BEEF-vdW run on Zr2Ni2In intermetallic (Cmmm), (110) facet, slab thickness = 11.3 Å finished: WF = 3.84 eV
PBEsol run on YZnSn2 intermetallic (P4/nmm), (100) facet, slab thickness = 6.5 Å finished: WF = 4.22 eV
LDA run on Sc5Ni4Zn (P4/mmm), (110) surface, 8.9 Å film finished: WF = 3.67 eV
HSE06 run on Zr5Ti4Ir4 intermetallic (I4/m), (110) facet, slab thickness = 7.5 Å finished: WF = 3.33 eV
HSE06 run on Sc4Pt2AuAg intermetallic (R-3m), (11-20) facet, slab thickness = 9.3 Å finished: WF = 3.57 eV
r²SCAN run on Fe3Ir intermetallic, (100)-oriented film, ~8 Å slab cut parallel to {0001} of the hexagonal parent structure, with Co occupying the outermost Fe sites (remark: doubtful) finished: WF = 5.06 eV
vdW-DF-C09 run on LaIrAl2 intermetallic (Cmcm), (001) facet, slab thickness = 3.7 Å finished: WF = 3.34 eV
r²SCAN run on Ca2Pt2Ge (Fdd2), (100) surface, 7.3 Å film finished: WF = 3.53 eV
HLE17 run on YRhPdZn intermetallic (F-43m), (110) facet, slab thickness = 11.4 Å finished: WF = 3.81 eV
PBEsol run on Nb4Mn5Al intermetallic (P4/mmm), (110) facet, slab thickness = 6.4 Å finished: WF = 4.59 eV
LDA run on MgAl2B6 (magnesium aluminum boride), (10-10)-oriented film, ~14 Å thick ({11-20} of the parent hexagonal lattice), outermost Al replaced by Sn (remark: doubtful) finished: WF = 4.09 eV
MS-PBEl run on SnGeTe3 (Ima2), (010) surface, 18.9 Å film (remark: doubtful) finished: WF = 4.34 eV
HSE12 run on MnBiSe2Br, (001)-oriented film, thickness ≈ 13 Å, In substituted for the outermost Bi (remark: doubtful: this k-mesh is coarse for a metal) finished: WF = 5.50 eV
GAM run on SrPtZn intermetallic (P4/nmm), (100) facet, slab thickness = 6.5 Å finished: WF = 3.26 eV
LDA run on Sc3GeTe2 (Fddd), (001) facet, slab thickness = 18.0 Å finished: WF = 3.92 eV
HSE06 run on TiV5 intermetallic (Cmmm), (100) facet, slab thickness = 4.3 Å finished: WF = 4.44 eV
r2SCAN+SOC run on Ta2NbWC2 (tantalum niobium tungsten carbide) (P3m1), (11-20) facet, slab thickness = 6.2 Å finished: WF = 3.65 eV
N12 run on ScHCl (R-3m), nanosheet, layer count 1 finished: WF = 3.82 eV
PBEsol run on SrNi5P2 (strontium nickel phosphide) (Immm), (010) facet, slab thickness = 12.9 Å finished: WF = 3.69 eV
HSE06 run on EuRhSi3 (I4mm), (100) surface, 6.2 Å film finished: WF = 3.97 eV
PBEsol run on MgIn2 intermetallic (Cm), (010) facet, slab thickness = 5.0 Å finished: WF = 3.93 eV
HSE06 run on BaMnP2Se8 (P-3), (10-10) facet, slab thickness = 5.3 Å finished: WF = 5.41 eV
r²SCAN run on MgTi2Mo, (110) film, about 9 Å thick (on the ordered crystal's own axes) finished: WF = 4.31 eV
r2SCAN+D3(BJ) run on 2H-tantalum disulfide, nanosheet, 4-layer slab finished: WF = 6.08 eV [measured: TaS2 (P63/mmc): work function = 5.6 eV]